First-principles data

Measurements on bulk Ni3Sn (P63/mmc) find a band gap of 0 eV (metallic, no gap).
Q: What does r2SCAN-L give for the (001) surface of Ni3Sn (space group Pmmn) (13.5 Å film)?
A: The calculated band gap is 0.0 eV.

Q: What does rVV10 give for a nanosheet of In₃Ga₃SSe₅ (space group Cm) (2-layer)?
A: The calculated band gap is 0.8 eV.

Q: What does PBEsol give for the (101̄0) surface plane of La₃RhPt₂In₃ (space group P6̄2m) (film thickness 13.3 Å)?
A: The calculated band gap is 0.0 eV.

Task: estimate the HSEsol result for LaSeO3F (space group P-1).
Answer: calculated band gap 5.7 eV

Q: What does DSH give for BaPb3O4 (space group Pm)?
A: The calculated band gap is 3.4 eV.

Task: estimate the HSEsol result for the (101) surface of CaLa2Cu2O6 (space group I4/mmm) (11.1 Å film).
Answer: calculated band gap 0.0 eV

Task: estimate the r2SCAN result for the (010) surface plane of La₂PdCu (space group Amm2) (film thickness 3.9 Å).
Answer: calculated band gap 0.0 eV

Q: What does HSE06 give for InGa₆N₄Sb₃ (space group Cm)?
A: The calculated band gap is 0.0 eV.

Q: What does HSE06 give for the (100) surface plane of Ba₂HfS₂Se₂ (space group I4/mmm) (film thickness 4.9 Å)?
A: The calculated band gap is 2.7 eV.

Q: What does HSE12s give for the (100) surface plane of FePd₂Ni₅ (space group I4/mmm) (film thickness 7.3 Å)?
A: The calculated band gap is 0.0 eV.

Task: estimate the HSE06 result for the (100) surface plane of MgRuGa (space group Amm2) (film thickness 6.3 Å).
Answer: calculated band gap 0.0 eV

Q: What does r2SCAN give for the (110) surface plane of MgVO₃ (space group Cmcm) (film thickness 14.0 Å)?
A: The calculated band gap is 1.4 eV.